Computed values

crystal, space group, case, functional, result, experiment
TiHf3C4, "Cmmm, no. 65", -, MACE-MPA-0 (machine-learned potential), shear modulus (VRH average) 196.8 GPa; Young's modulus E in the Hill approximation 473.7 GPa; Voigt-Reuss-Hill Poisson ratio ν_VRH 0.204; longitudinal sound velocity vl (polycrystalline) 6.980 km s⁻¹; transverse acoustic velocity vT in polycrystalline form 4.257 km s⁻¹; elastic Debye temperature θD 610.2 K, -
Ca2Sr2RbCs3As4, "Fmm2, no. 42", -, SevenNet-l3i5 (machine-learned potential), "shear modulus (VRH average) 5.24 GPa; Young's modulus E in the Hill approximation 14.10 GPa; max. Γ phonon freq. (computed cell) 185.0 cm⁻¹; energy of mixing ΔE_mix (reference states: Rb2SrCaAs2 and Cs2SrCaAs2, both in space group P-4m2) 1.438 meV per atom; Voigt-Reuss-Hill Poisson ratio ν_VRH 0.346; longitudinal sound velocity vl (polycrystalline) 2.496 km s⁻¹", -
W3Zr2N5, "P-6m2, no. 187", at the lattice parameters of Ti2W3N5, DFT (LDA), N(E) within ~0.2 eV of EF 0.287 states/eV per atom, -
VHfC, "Pmn2_1, no. 31", -, r2SCAN+SOC, N(E) within ~0.2 eV of EF 0.646 states/eV per atom, -
dicobalt carbide (Co2C), "Pnnm, no. 58", -2.4% uniaxial strain parallel to [100], DFT (r2SCAN), volume 8.8 Å³/atom, unstrained Co2C (Pnnm): volume 9.38 Å³/atom (diffraction)
C15 V2Ta, "Fd-3m, no. 227", under biaxial strain of -0.8% in the (111) plane, SCAN+rVV10, theoretical bandgap energy 0.00 eV, "unstrained V2Ta (C-15, Fd-3m): band gap 0 eV (a metal, no gap)"
NaK2AgO2, I4/mmm, -, DFT (r2SCAN), E_f -1.05 eV/atom, -
MgCaBa, "I4mm, no. 107", under biaxial strain of -1% in the (110) plane, DFT (r2SCAN), a-axis lattice constant 4.169 Å; unit-cell parameter c 14.35 Å; density 2.686 g/cm³; average nearest-neighbor distance 3.517 Å; minimum first-shell distance around Ba 3.755 Å; first-shell Ba bond distance (max.) 4.292 Å, -